DFT results

Compound	Space group	Case	Theory	Remark	Result	experiment
BaPbHgO2Br2	Cm	Li_Hg defect, 1 in 4	GAM	-	net spin moment of the cell 1 μB; largest spin moment on one atom 0.165 μB	-
Bi2AsTe	R-3m	(10-10) surface, 6.5 Å film	LDA	doubtful	density of states within about 0.2 eV of the Fermi level 0.459 states/eV per atom	-
In6Ga2As7Sb	Cm	neutral V_As defect (site 5 of 7), 48-atom cell, from the pure elements	mBEEF	doubtful: it includes the strain energy of another functional's geometry	defect formation energy 2.69 eV	-
Ba5Mg	P4/mmm	-	PBEsol	-	lowest optical phonon at the zone centre (negative if imaginary) 29.71 cm⁻¹	-
Sr2Au4ZnSi3	P-4m2	neutral V_Sr defect, 30-atom cell	LDA	-	density of states within about 0.4 eV of the Fermi level 0.395 states/eV per atom	-
Zn6S3Se2Te	Cm	Sb substituting for S (site 2 of 3), 1 in 9	MACE-MPA-0+D3(BJ) (machine-learned potential)	-	substitution energy 2.45 eV	-
YSi3	I4/mmm	Lu substituting for Y (17-fold site), 1 in 8	PBEsol+SOC	-	density of states within about 0.4 eV of the Fermi level 0.370 states/eV per atom	-
ZrIBr2	Amm2	S substituting for Br (site 1 of 3), 1 in 16	rVV10	-	substitution energy -0.13 eV	-
Cd2HgZn2Se5	R3m	Sb_Se defect (next to 3 Cd and 1 Zn), 1 in 20	LDA	doubtful: the moment doesn't fit the electron count, so bands are partly filled on this k-mesh	net spin moment of the cell 0.630 μB; largest spin moment on one atom 0.308 μB	-
skippenite (Bi2Se2Te)	R-3m	Hf_Bi defect, 1 in 14	HSE06	-	calculated widest gap near the Fermi level 1.410 eV; calculated gap between filled and empty levels 0.000 eV	undoped Bi2Se2Te (alloy, R-3m): band gap 0.25 eV (ARPES at 10-80 K)
MgCu9Sn2	R-3m	Zn_Cu defect (site 1 of 3), 11.1% Zn	SCAN	-	density of states within about 0.4 eV of the Fermi level 0.298 states/eV per atom	-
PdNi3In6	P3m1	-	vdW-DF3-opt2	-	density of states within about 0.4 eV of the Fermi level 0.337 states/eV per atom	-
MgPdF6	R-3	-	PBEsol	-	calculated band gap 1.93 eV	-
Sb4Te3	R-3m	Be_Sb defect (6-fold site), 1 in 16	r²SCAN+SOC	-	substitution energy -0.03 eV	-
RuB	I41md	(110) surface, 5.0 Å film	PBEsol	-	work function 4.75 eV	-
Fe2CoNi4 (11-20) surface	R3m	6.2 Å film	r2SCAN	-	density of states within about 0.2 eV of the Fermi level 0.890 states/eV per atom; spin polarisation near the Fermi level -63.42 %; largest spin moment on one atom 3.248 μB	-
PdAuSb2	-	thin (10-10)-oriented layer, about 15 Å thick, with As for the outermost Sb	PBEsol	-	work function 4.85 eV	-
CoPt2Ni	Pmm2	neutral V_Pt defect (next to 4 Co, 2 Ni and 6 Pt), 32-atom cell, from the pure elements	PBEsol	-	defect formation energy 1.89 eV	-
Ta6MoC7	C2/m	Hf_Ta defect (site 1 of 3), 1 in 18	PBEsol	-	density of states within about 0.4 eV of the Fermi level 0.333 states/eV per atom	-
YSc3In2N6	P-3m1	Sn_In defect, 1 in 8	r2SCAN	-	lattice constant a 3.281 Å; lattice constant c 15.83 Å; mean distance from the doped site to its 6 nearest neighbours 2.255 Å; change in volume per atom -0.221 %	-
VMo6 (10-11) surface	R-3m	3.7 Å film	HSE06	-	density of states within about 0.2 eV of the Fermi level 0.708 states/eV per atom	-
KS	P-62m	-	WC	-	calculated widest gap near the Fermi level 1.408 eV; calculated gap between filled and empty levels 1.408 eV	-
ScRu2P2	I4/mmm	(100) surface, 4.0 Å film	HSE06	-	calculated band gap 0.00 eV	-
CdHg2STe2	C2	neutral Cd_S defect, 24-atom cell, from the pure elements	PBEsol	-	defect formation energy 1.37 eV	-
Ti2SbTe2	R-3m	neutral Sb_i defect, 35-atom cell	r²SCAN+D3(BJ)+SOC	-	density of states within about 0.4 eV of the Fermi level 0.703 states/eV per atom	-
Hf6FeTe2	P31m	Cl_Te defect, 1 in 6	LAK	-	density of states within about 0.4 eV of the Fermi level 0.652 states/eV per atom	-
double perovskite Ba2MoNiO6	Fm-3m	-	PBEsol	not the ground state	largest spin moment on one atom 1.586 μB	ordered moment 2.04 μB (for Ni, neutron powder diffraction)
DyNi2Ge2	I4/mmm	-	PBEsol	-	density of states within about 0.4 eV of the Fermi level 1.532 states/eV per atom; spin polarisation near the Fermi level -56.57 %; largest spin moment on one atom 4.739 μB	-
BaHfS3	Cmcm	-	HISS	doubtful	hole mass (harmonic mean over directions) 0.516 m_e	-
MgCdSeTe	R3m	-	HSE06	-	calculated smallest direct gap 1.811 eV; hole mass (harmonic mean over directions) 0.312 m_e	-
Rb4K4Ag4AsP3	Cm	-	GAM	-	mean electron mass 0.30 electron masses	-
TaPt2Ni (100) surface	Pmmn	4.4 Å film	BLYP	-	work function 4.63 eV	-